Calculated properties

1. Y2Sc5InN8 [Cmmm]: DFT-r2SCAN E_form -1.8 eV per atom
2. HfZrTaSe6 [P312], sheet, 1 layer: rev-vdW-DF2 (remark: doubtful: it includes the strain energy of another functional's geometry) E_form -1.1 eV per atom
3. InGaSSe [P3m1], 2D form, 1 layer thick: PBE+D3 E_form -0.5 eV per atom
4. MnP-type NiSi [Pnma]: SevenNet-l3i5 (machine-learned potential) E_form -0.5 eV per atom; vs experiment: formation enthalpy = -86.3 kJ/mol